Computed values

Ca<sub>4</sub>GeMg<sub>4</sub>Si<sub>3</sub> [#107], (001) biaxial strain, ε = +0.5% by HSE06 → mean atomic volume 23.6 Å³ per atom
K2TaAlO6 [Fm-3m], -4.5% uniaxial strain along [001] by r2SCAN+SOC → mean atomic volume 11.6 Å³ per atom
Cl<sub>8</sub>CsF<sub>4</sub>K<sub>3</sub> [#139] by r²SCAN → mean atomic volume 25.9 Å³ per atom
L12 TiPd3 [Pm-3m], -3% biaxial strain in the (111) plane by SCAN → mean atomic volume 14.0 Å³ per atom [experiment: unstrained TiPd3 (Pm-3m): volume = 13.94 Å³/atom (diffraction)]
B1 BaO by LDA → mean atomic volume 20.3 Å³ per atom
Pt6FeIr [#164] by r²SCAN → mean atomic volume 15.0 Å³ per atom
AuBiTe [#15] by GGA-PBEsol (remark: doubtful: it relaxed to a cell whose proportions differ from the given one's by over 8%) → mean atomic volume 27.1 Å³ per atom
Ba2ZnMoO6 [Fm-3m] by GGA-PBEsol → mean atomic volume 13.2 Å³ per atom
PtW<sub>8</sub> [#139], at p = 8 GPa by PET-OMat-S (machine-learned potential) → mean atomic volume 15.7 Å³ per atom
C<sub>2</sub>NbTi [#123] by GGA-PBEsol → mean atomic volume 10.5 Å³ per atom
MgNiPI [Pmm2] by MACE-MPA-0 (machine-learned potential) → mean atomic volume 25.1 Å³ per atom
As<sub>6</sub>BiK<sub>3</sub>Se<sub>12</sub> [#147], +2% [1-100] uniaxial strain by PET-OMAD-S+D3(BJ) (machine-learned potential) → mean atomic volume 25.6 Å³ per atom